We ran HSE06@PBE on strontium substituting for barium in cubic barium metastannate [#221] (1/8 substitution) and found that its calculated widest DOS gap near the Fermi level EF is 2.676 eV and its calculated HOMO-LUMO energy gap ΔEHL is 2.676 eV. In the lab, undoped BaSnO3 (perovskite, Pm-3m) shows a band gap of 3.1 eV.
We ran r2SCAN meta-GGA on the (11-20) face of ZrHf3CN3 [#160] (slab thickness = 6.5 Å) (remark: doubtful: it includes the strain energy of another functional's geometry) and found that its E_surf is 3.15 J/m².
We ran DFT (PBE) on the (001) surface of beta-ZnP2 [P21/c] (7.4 Å film) (remark: doubtful: the gap is so narrow that the bands may be crossed or inverted) and found that its calculated E_gap is 0.12 eV. As measured, bulk ZnP2 (beta, monoclinic, P21/c) has a band gap of 1.6 eV (exciton optical spectroscopy).
We ran DFT (PBE) on the (101) face of γ-CuTi (slab thickness = 8.3 Å) and found that its E_surf is 2.16 J/m².
We ran PBE+D3(BJ) on a neutral vacant sulfur site (site 3 of 4) in ZrHf3S8 [#12] (24-site supercell) and found that its average outward relaxation of the first-neighbor shell around the defect is 0.059 Å and its largest atomic shift in the host crystal is 0.064 Å.
When WGeSi [#12] is calculated with WC (remark: doubtful: it includes the strain energy of another functional's geometry), the E_f is -0.17 eV/atom.
When the (100) face of ZnPdSrSi2 [#119] (slab thickness = 6.4 Å) is calculated with DFT (PBE), the vacuum work function is 3.80 eV.
We ran DFT (PBEsol) on the (101) face of copper monoxide [#131] (slab thickness = 7.6 Å) and found that its E_surf is 0.74 J/m².
When a neutral vacant silver site (next to 9 Ag and 3 Au) in Ag3Au [#187] (36-site supercell) is calculated with DFT (PBE), the N(E) within ~0.4 eV of EF is 0.302 states/eV per atom.
When NbScC2 [#166] is calculated with DFT (PBEsol), the unit cell dimension a is 3.175 Å, the lattice constant c is 15.78 Å, the theoretical density is 5.856 g/cm^3, the average distance from each atom to its closest neighbor is 2.236 Å and the minimum interatomic distance is 2.216 Å.
When germanium substituting for silicon (site 1 of 3) in SnSiC2 [#156] (1/9 substitution) is calculated with DFT (PBE) (remark: doubtful: it includes the strain energy of another functional's geometry), the substitution energy is 0.90 eV.
When an isolated sheet of ZrHfSe4 [#12] (1-layer-thick film) is calculated with r²SCAN+D3(BJ), the cleavage energy Ecl is 0.34 J/m².
When an isolated sheet of Ga2InSe3 is calculated with DFT-LDA (remark: doubtful), the ionization energy is 6.02 eV.
We ran vdW-DF-cx on monoclinic sodium nickel dioxide and found that its average band velocity magnitude at EF is 1.420 10⁵ m/s and its maximum site-projected spin moment is 0.716 μ_B. In experiments on NaNiO2 (C2/m), the ordered moment is 1 μB (monoclinic Jahn-Teller distorted layered structure, powder, for Ni, neutron diffraction).
When an isolated sheet of Pt2Sn2S7Se [#8] (thickness of 2 layers) is calculated with r²SCAN+D3(BJ) (remark: doubtful), the ionization energy is 6.61 eV.
When FeNi3B2 [Fmm2] is calculated with PET-OMat-S (machine-learned potential) (remark: not the ground state), the bulk elastic modulus is 245 GPa.
When TiCoCuO4 [#74] is calculated with DFT (PBEsol), the unit cell dimension a is 5.800 Å, the b-axis lattice constant is 5.915 Å and the lattice constant c is 8.040 Å.
We ran DFT (PBEsol) on CdAg3 [#194] and found that its V/N is 17.3 Å^3/atom.
We ran PET-OMat-S (machine-learned potential) on Zn substituting for Ga in GaP [P3m1] (under +0.75% of biaxial strain in the (0001) plane, 1 in 18) and found that its substitution energy is 0.51 eV.
When a neutral B interstitial in Ta2Se [P4/nmm] (24-atom cell) is calculated with PBE+D3(BJ), the N(E) within ~0.4 eV of EF is 0.551 states/eV per atom.
We ran DFT (PBE) on aluminum substituting for indium (site 2 of 2) in Ga2InN3 [#156] (1/6 substitution) and found that its unit cell dimension a is 3.311 Å, its lattice constant c is 16.22 Å, its ⟨dNN⟩ (dopant site, 4-fold coordination) is 1.898 Å and its change in average atomic volume is -2.487 %.
We ran SCAN on Be3CdSSe3 [#160] and found that its calculated widest DOS gap near the Fermi level EF is 3.036 eV and its calculated HOMO-LUMO energy gap ΔEHL is 3.036 eV.
When GaIn3SbN3 [#6] is calculated with DFT (PBEsol), the average distance from N to its 4 nearest neighbors is 2.105 Å and the average distance from Sb to its 4 nearest neighbors is 2.885 Å.
When the (11-20) face of GaInPSb [#160] (slab thickness = 4.3 Å) is calculated with DFT-LDA, the ionization energy is 5.30 eV.